When BaSe (Fm-3m) is measured, the band gap is 3.6 eV. When NaCl-type barium monoselenide is calculated with HSE06@PBE, the computed electronic band gap is 2.71 eV. We ran rev-vdW-DF2 on 2H-MoSSe (+1% biaxial strain in the (0001) plane) and found that its elastic strain energy is 2.602 meV per atom and its direction-averaged in-plane stress σip (positive for tension) is 2.333 GPa. Measurements on GaN (P63mc) find a band gap of 3.4 eV (2H). When wurtzite gallium mononitride is calculated with PBEsol, the computed electronic band gap is 1.90 eV. We ran PET-OMAD-S (machine-learned potential) on RbO3Br (space group R3m, No. 160) and found that its G_Hill is 12.29 GPa, its Hill-averaged Young's modulus is 30.39 GPa, its single-crystal elastic constant C11 is 42.21 GPa, its single-crystal elastic constant C12 is 12.77 GPa, its single-crystal elastic constant C13 is 11.78 GPa and its single-crystal elastic constant C33 is 23.10 GPa. Experimentally, In0.5Ga0.5N (alloy, wurtzite, P63mc) has a band gap of 1.75 eV (film, 295 K, optical absorption). We ran LDA on ordered In0.5Ga0.5N (space group I-42d, No. 122) and found that its computed minimum direct energy gap is 0.572 eV. When ScAl2N3 (space group I-4m2, No. 119) is calculated with SevenNet-0 (machine-learned potential), the G_Hill is 69.19 GPa, the Hill-averaged Young's modulus is 184.6 GPa, the single-crystal elastic constant C11 is 315.6 GPa, the single-crystal elastic constant C12 is 79.38 GPa, the single-crystal elastic constant C13 is 160.4 GPa and the single-crystal elastic constant C33 is 239.3 GPa. Measurements on unstrained Ti (P63/mmc) find an electron–phonon coupling constant of 0.38 (by McMillan's formula, from Tc and Debye temperature, mu* = 0.13). When omega-phase titanium (+1% uniaxial strain along [1-100], other dimensions held) is calculated with PBEsol, the λep is 0.463 and the 300 K electron mean free path is 3.204 nm. We ran optB88-vdW on LaAlSi (space group P-6m2) (remark: doubtful) and found that its electronic density of states near the Fermi level (within about 0.2 eV) is 0.260 states/eV per atom. Experimentally, unstrained Ag (Fm-3m) has a plasma energy of 9.01 eV (Drude fit by eye to infrared optical constants). We ran PBEsol on hcp metallic silver (+1% uniaxial strain along [1-100]) and found that its electronic density of states near the Fermi level (within about 0.2 eV) is 0.290 states/eV per atom, its average band velocity magnitude at EF is 12.85 10⁵ m/s, its intraband plasma frequency ωp (isotropic average) is 9.035 eV, its directionally averaged resistivity–mean free path product is 8.276 10⁻¹⁶ Ω m² and its uniaxial stress (tension positive) is 0.970 GPa. When Na3LiI4 (space group Pm-3m) is calculated with PBEsol, the mass per unit volume is 3.872 g/cm3, the mean NN distance is 3.151 Å, the unit cell dimension a is 6.302 Å, the average distance between Na and its 6 nearest neighbours is 3.151 Å and the average distance between Li and its 6 nearest neighbours is 3.151 Å. We ran LDA on cubic perovskite caesium calcium fluoride (at 6 GPa) and found that its computed electronic band gap is 7.77 eV. When ZnO (phase not stated) at ambient pressure is measured, the electron mass is 0.24 m_e (single crystal, bare mass, above LO phonon frequency, Faraday effect). We ran RPBE on B3 zinc monoxide (at 5 GPa) and found that its electron effective mass m* is 0.13 m_0. Measurements on AlAs (F-43m) find a bulk modulus of 77 GPa (zincblende). We ran PBEsol on zinc-blende aluminium arsenide (space group F-43m, No. 216) and found that its bulk modulus B is 72 GPa. We ran PBEsol on Zr3ScRu4 (space group Im-3m, No. 229) and found that its electronic density of states near the Fermi level (within about 0.4 eV) is 0.314 states/eV per atom, its G_Hill is 87.93 GPa, its Hill-averaged Young's modulus is 228.7 GPa, its ω_max(Γ) of the simulation cell is 261.8 cm⁻¹, its ΔH_mix relative to ZrRu (Pm-3m) and ScRu (Pm-3m) is -50.03 meV per atom and its Poisson's ratio νH in the Hill approximation is 0.300. As measured, unstrained ZnS (zincblende, F-43m) has a hole mass of 0.59 m_e (300 K). When zinc-blende ZnS (+0.8% biaxial strain in the (001) plane) is calculated with PBE, the harmonic mean of the directional hole effective masses is 0.370 m_0. When A15 Mo3Ga (space group Pm-3n) is calculated with PBEsol, the electronic density of states near the Fermi level (within about 0.2 eV) is 0.438 states/eV per atom, the G_Hill is 127.5 GPa, the Hill-averaged Young's modulus is 326.8 GPa, the single-crystal elastic constant C11 is 462.5 GPa, the single-crystal elastic constant C12 is 142.9 GPa and the single-crystal elastic constant C44 is 109.6 GPa. When LiCu3 (space group Pm-3m, No. 221) is calculated with PET-OMAD-S (machine-learned potential), the bulk modulus B is 105 GPa. When NbRuRhCu (space group P4mm, No. 99) is calculated with PET-OMat-S (machine-learned potential) (remark: without LO-TO splitting), the highest-frequency Γ mode without LO–TO splitting is 220 cm⁻¹. When Ga2AlAs3 (space group I-4m2, No. 119) is calculated with PBEsol (remark: without LO-TO splitting), the highest-frequency Γ mode without LO–TO splitting is 373 cm⁻¹. When B2PSb (space group R3m) is calculated with LAK, the computed minimum direct energy gap is 1.792 eV. As measured, Ba (Im-3m) has a volume of 62.50 Å³/atom (5 K, diffraction). When Ba (space group Fm-3m) is calculated with PBEsol, the cell volume per atom is 58.4 Å^3/atom. We ran PBEsol on B2 VRu (space group Pm-3m) and found that its single-crystal elastic constant C44 is 108.2 GPa, its Poisson's ratio νH in the Hill approximation is 0.360, its longitudinal sound velocity vl (polycrystalline) is 6.371 km/s, its transverse sound velocity vt of the polycrystalline aggregate is 2.979 km/s and its Debye temperature from elastic wave velocities is 423.5 K. We ran PET-OMat-S (machine-learned potential) on SrMg2As2 (space group P-3m1, No. 164) and found that its cell volume per atom is 25.5 Å^3/atom. When GaAlN2 (space group R3m) (-0.8% biaxial strain in the (0001) plane) is calculated with PBE0@PBE, the computed electronic band gap is 4.74 eV. Measurements on unstrained SiC (zincblende, F-43m) find an electron mass of 0.31 m_e. When zinc-blende carborundum (+2% uniaxial strain along [001]) is calculated with mBJ, the electron effective mass m* is 0.32 m_0. When AlAg (space group P3m1) is calculated with r2SCAN, the phonon-limited in-plane resistivity ρab at 300 K is 8.562 μΩ-cm, the c-axis ρe-ph at 300 K is 9.483 μΩ-cm, the λep is 0.379 and the 300 K electron mean free path is 16.31 nm. When hexagonal close-packed lutecium (at 2 GPa) is calculated with r2SCAN, the ρλ along the c-axis is 5.860 10⁻¹⁶ Ω m². We ran CHGNet 0.3.0 (machine-learned potential) on B1 zirconium(III) nitride (-3% biaxial strain in the (001) plane) and found that its lowest zone-center optical phonon frequency (negative if imaginary) is 217.4 cm⁻¹. When Ru3Ir (space group Pm-3m, No. 221) is calculated with PBEsol, the computed electronic band gap is 0.00 eV. We ran PBEsol on InAl2NAs2 (space group I-4m2, No. 119) (+2% biaxial strain in the (001) plane) and found that its elastic strain energy is 5.936 meV per atom and its direction-averaged in-plane stress σip (positive for tension) is 2.542 GPa. We ran r2SCAN on antifluorite dipotassium telluride (+2% uniaxial strain along [001]) and found that its electron effective mass m* is 0.32 m_0. We ran LDA on Sc3PbS4 (space group Pm-3m) and found that its Debye temperature from elastic wave velocities is 393.5 K.